Computed values

SnGeO2 [P4/nmm, No. 129] by HSE06@PBE => calculated Eg^dir 1.489 eV
yttrium gallium nitride (YGaN2) [P-3m1, No. 164] by GGA-PBEsol => minimum optical phonon frequency ω_min at the Γ point (imaginary modes negative) -223.3 1/cm
α-quartz silicon dioxide [P3_221, No. 154] by non-SCC DFTB (tight binding) => E − E(C2) -26.71 meV/atom
bismuth ruthenium iron oxide (Bi2RuFeO6) [R3, No. 146] by GGA-PBE => net magnetization 0.40 μ_B/atom
InAl3P2As2 [P3m1, No. 156] by r2SCAN+D3(BJ) => ΔEf -0.56 eV per atom
Fe-Pt-Pd-Ni compound FePtPdNi [Pmmm, No. 47], under 16 GPa by GGA-PBEsol => net magnetization 1.14 μ_B/atom
yttrium scandium indium nitride (YScIn2N4) [Cm, No. 8], -2% (100) biaxial strain by PET-MAD-S 1.6 (machine-learned potential) => energy relative to the unstrained structure 13.08 meV/atom, mean in-plane stress σ∥ (positive = tensile) -8.419 GPa
tin zirconium selenide (SnZrSe3) [R3m, No. 160], with the lattice vectors of SnZrS3 by GGA-PBEsol => ⟨dNN⟩ 2.567 Å, ⟨d⟩ from the Se site to its 3 NNs 2.612 Å
Mn-Pd-Ag compound Mn2Pd3Ag3 [I4mm, No. 107], +1.5% uniaxial deformation along [001] by GGA-PBEsol => density of states N(E) averaged over approximately EF ± 0.2 eV 0.348 states/eV per atom, near-EF spin polarization -7.29 %, maximum site-projected spin moment 3.982 Bohr magnetons
SiC [P3m1], +1.2% biaxial strain in the (10-10) plane by GGA-PBEsol => c 12.74 Å, ρ 3.159 g/cm3, ⟨dNN⟩ 1.889 Å, distance from carbon to the closest atom in its first coordination shell 1.888 Å, longest C bond length in the first coordination shell 1.912 Å, ε⊥ (normal to the (10-10) plane) -0.404 %; vs lab value: unstrained SiC (hexagonal, P63mc): density = 3.2 g/cm³ (300 K)
Pd-Ni compound PdNi2 [Immm, No. 71], +1.5% strain along [001], no Poisson relaxation by GGA-PBE (remark: doubtful) => longitudinal stress in uniaxial tension (+) or compression (−) 3.729 GPa
layered Li2MnO3 [C2/m] by LDA+U => calculated bandgap 2.74 eV; vs lab value: band gap = 2.17 eV (powder, diffuse reflectance)
In2PSb [P3m1, No. 156], +0.5% (11-20) biaxial strain by GGA-PBEsol (remark: doubtful: the k-mesh, or the interpolation on it, may be too coarse) => density of states N(E) averaged over approximately EF ± 0.2 eV 0.061 states/eV per atom
ruthenium cobalt nickel silicide (RuCo2NiSi8) [Pmmm, No. 47], -0.75% (001) biaxial strain by GGA-PBEsol (remark: doubtful) => energy relative to the unstrained structure 1.224 meV/atom
Cd2PI [R3m, No. 160] by PBE+D3 => ΔEf -0.32 eV per atom
body-centered tetragonal zinc(II) oxide by BLYP => calculated Eg^dir 0.816 eV; vs lab value: ZnO (wurtzite, P63mc): band gap = 3.2 eV
Li2TaNbO6 [P4/m] by GGA-PBEsol => effective mass of electrons 0.44 m_0
MnAu2 [I4/mmm], +0.8% biaxial strain in the (001) plane by optB86b-vdW => net magnetization 1.33 μ_B/atom; vs lab value: unstrained MnAu2 (I4/mmm): saturation moment per atom = 1.16 μB (in a saturating field, field-induced ferromagnetic state, above 20 kOe)
vacancy-ordered double perovskite cesium hexachlorostannate(IV), -2% (110) biaxial strain by GGA-PBE (remark: without LO-TO splitting) => highest-frequency Γ mode without LO–TO splitting 283 1/cm; vs lab value: unstrained Cs2SnCl6 (vacancy-ordered double perovskite, Fm-3m): highest zone-centre phonon = 308 cm⁻¹ (powder, Raman spectroscopy)
gallium aluminum phosphide (Ga5AlP6) [P3m1, No. 156], [0001], [1-100] shear strain component = +4.5% by GGA-PBEsol => calculated bandgap 1.12 eV
SrFeGe2O6 [C2/c, No. 15] by PBE+U => ΔEf -2.34 eV per atom
In2AlGaP3As [Pmm2], at 1 GPa by r2SCAN meta-GGA => static relative permittivity 11.8
Pt5Ge2Si3 [C2/m, No. 12] by GGA-PBE (remark: doubtful: it includes the strain energy of another functional's geometry) => ΔEf -0.35 eV per atom
HfF2I2 [Cmmm, No. 65], +1.6% uniaxial deformation along [100] by HSE06@PBE => calculated Eg^dir 2.956 eV
Ga3AlB2N6 [Amm2, No. 38] by HSE06@PBE => calculated bandgap 3.31 eV
gallium aluminum arsenide (GaAl7As8) [P-4m2, No. 115], +3% (001) biaxial strain by HSE06 hybrid DFT => calculated Eg^dir 1.786 eV
Cd6S3Se2Te [P31m, No. 157], -1.5% uniaxial deformation along [1-100] by GGA-PBE => avg. transverse strain εT 0.507 %
omega-molybdenum by DFT-LDA => calculated bandgap 0.00 eV; vs lab value: Mo (phase not stated): band gap = 0 eV (a metal, no gap)
cubic GdNiSb by GGA-PBEsol => mean atomic volume 20.9 Å³ per atom
Co [Fm-3m] by EAM (force field) => mean atomic volume 11.2 Å³ per atom; vs lab value: volume = 11.17 Å³/atom (diffraction)
ZrVCo [Amm2] by GGA-PBE => ΔEf -0.24 eV per atom
Na3LiZn2S4 [Imm2], +1.6% uniaxial strain along [100] by MACE-MPA-0 (machine-learned potential) => energy relative to the unstrained structure 1.178 meV/atom, longitudinal stress in uniaxial tension (+) or compression (−) 1.104 GPa